First-principles data

## Ir3Ge7-type Mo₃Sb₇
BLYP results
V/N: 24.1 Å^3/atom

## Ba4Ag3Ge20 in Pm-3n
revTPSS results
V/N: 23.5 Å^3/atom
expt.: volume 23.59 Å³/atom (diffraction)

## rhombohedral CrF₃ in R-3c
PBE results
V/N: 12.6 Å^3/atom

## antifluorite Na2Se in Fm-3m
r2SCAN+D4 results
V/N: 25.8 Å^3/atom
expt.: volume 26.31 Å³/atom (diffraction)

## cubic Cd₄As₂I₃ in Pa-3
BLYP results
V/N: 35.7 Å^3/atom
expt.: volume 30.46 Å³/atom (diffraction)

## tetragonal ZnBr₂ in I4₁/acd
rev-vdW-DF2 results
V/N: 29.0 Å^3/atom
expt.: volume 29.42 Å³/atom (diffraction)

## tetragonal ScAu₂ in I4/mmm
BLYP results
V/N: 19.8 Å^3/atom

## hexagonal Cr₂GaC in P6₃/mmc
rVV10 results
V/N: 11.4 Å^3/atom